Simulation summary

Within PET-OMAD-S+D3(BJ) (machine-learned potential), Ca1 O6 Sn1 Sr1 Ti1 (Pmmm) (at 7.5 GPa) is found to have an atomic volume of 11.7 Å3/atom. Within PBE, ordered Ba0.5Ca0.5ZrO3 (Cmmm) (remark: without LO-TO splitting) is found to have a maximum zone-center phonon frequency (no LO-TO splitting) of 737 1/cm. Within HSE06, O4 Ru1 Ti1 (P2_1/c) (+3% biaxial strain in the (010) plane) is found to have a magnetic moment per atom of 0.33 μB per atom. La5 O9 Y1 (P3m1) was studied in SevenNet-0 (machine-learned potential), where its formation enthalpy equals -3.47 eV/atom. ordered In0.5Ga0.25Al0.25Sb (Pm) was studied in PBEsol (remark: without LO-TO splitting), where its maximum zone-center phonon frequency (no LO-TO splitting) equals 304 1/cm. cubic tungsten(VI) oxide (+2% biaxial strain in the (110) plane) was studied in PBEsol, where its density equals 6.804 g/cc, its mean NN distance equals 1.917 Å, its shortest center-to-vertex distance in the W coordination polyhedron equals 1.909 Å, its maximum first-shell W–neighbour separation r_max equals 1.942 Å and its strain component in the direction normal to (110) equals -1.533 %. As measured, unstrained WO3 (monoclinic, P21/c) has a density of 7.2 g/cm³. Within PET-OMat-S+D3(BJ) (machine-learned potential), ordered Ga0.5In0.5As0.25Sb0.75 (Pm) (-3% biaxial strain in the (100) plane, other dimensions held) is found to have a total energy per atom referenced to zero strain of 21.30 meV/atom and an average in-plane stress (σxx + σyy)/2 (tensile > 0) of -4.024 GPa. Within PBE, α-iron is found to have a magnetic moment per atom of 2.11 μB per atom. As measured, it has a saturation moment per atom of 2.2 μB (bulk). Ga1 I1 Mn1 Se2 (P2/m) was studied in PBE (remark: not the ground state), where its magnetic moment per atom equals 0.93 μB per atom. A two-dimensional structure of ordered GeS0.5Se0.5 was studied in SevenNet-l3i5 (machine-learned potential), where its lowest Γ-point phonon frequency excluding acoustic modes (imaginary reported as negative) equals 63.79 1/cm. Within SevenNet-0 (machine-learned potential), Cs2Pb2Cl3Br3 (Pmmm) (+1.6% uniaxial strain along [010]) is found to have a total energy per atom referenced to zero strain of 1.270 meV/atom and a σ (uniaxial, tension positive) of 0.617 GPa. zinc-blende indium phosphide (F-43m) (+3% biaxial strain in the (001) plane) was studied in PBEsol (remark: without LO-TO splitting), where its maximum zone-center phonon frequency (no LO-TO splitting) equals 290 1/cm. Experiment gives unstrained InP (zinc blende, F-43m) a highest zone-centre phonon of 302 cm⁻¹ (confocal micro-Raman).